TiZrV2Se8 in P2/m, at 1 GPa; rev-vdW-DF2; net magnetization: 0.17 Bohr magnetons per atom
NaFeClBr3 in P1; r²SCAN; net magnetization: 0.00 Bohr magnetons per atom
UPt4Au in F-43m, No. 216; MS1; net magnetization: 0.25 Bohr magnetons per atom
ZrTiVSe6 in Cm, No. 8; r²SCAN; net magnetization: 0.14 Bohr magnetons per atom
vanadium(III) bromide in C2/m, No. 12, spins ferromagnetic; sX-LDA; net magnetization: 0.50 Bohr magnetons per atom
Sr2FeZnO6 in Fm-3m, at 9 GPa; TM; net magnetization: 0.39 Bohr magnetons per atom
Fe3Pt2Ni in C2/m, No. 12, at 9 GPa; vdW-DF-C09; net magnetization: 1.56 Bohr magnetons per atom
CoPtNi2Al4 in P4mm, No. 99; MS0; net magnetization: 0.10 Bohr magnetons per atom
Fe7Ga in I4/mmm, No. 139; PBEsol; net magnetization: 1.92 Bohr magnetons per atom
CsK2RhO2 in I4/mmm, No. 139, +2% biaxial strain in the (001) plane; vdW-DF-cx; net magnetization: 0.33 Bohr magnetons per atom
Na2AuCoO4 in Pm, No. 6, +2% biaxial strain in the (100) plane; PBEsol+U; net magnetization: 0.00 Bohr magnetons per atom
XA-type Fe2CoSi, +3% biaxial strain in the (001) plane, other dimensions held; LDA; net magnetization: 1.20 Bohr magnetons per atom; vs experiment: unstrained Fe2CoSi (F-43m): saturation moment per atom 1.22 μB (polycrystal, 5 K, SQUID magnetometry at 5 T)
Nb2Fe3Co in P6_3/mmc, No. 194, at 8 GPa; GAM; net magnetization: 1.43 Bohr magnetons per atom
Fe2InSi in P4/mmm, No. 123; MS-B86bl; net magnetization: 0.20 Bohr magnetons per atom
Fe2Pd3Ni3 in Pm, No. 6; PBEsol+SOC; net magnetization: 1.05 Bohr magnetons per atom
MnFe11Pt2Pd2 in Amm2, -1.6% biaxial strain in the (100) plane; PBEsol; net magnetization: 2.08 Bohr magnetons per atom